[r2SCAN] SrCu2Sb2 (P4/nmm), bismuth on the antimony site (5-fold site), doped with 25% bismuth: density of electronic states g(E) within roughly 0.4 eV on either side of the Fermi level = 0.291 states/eV per atom
[r²SCAN+rVV10] Ga6AsP3N2 (P1) (remark: doubtful: it includes the strain energy of another functional's geometry): mixing energy relative to Ga3P2N and Ga3As2N in the Cmc21 structure = 2.833 meV per atom
[PBEsol] (001) FeSi-type RuGe surface, t_film = 7.2 Å: theoretical electronic band gap = 0.00 eV [measured: bulk RuGe (B20 cubic, P213): band gap = 0.15 eV (ceramic, electrical resistivity)]
[PBE] PtSiS (P213), neutral vacant platinum site, supercell size: 24 atoms: theoretical largest gap near EF = 0.351 eV, theoretical gap between the highest occupied and lowest unoccupied levels = 0.351 eV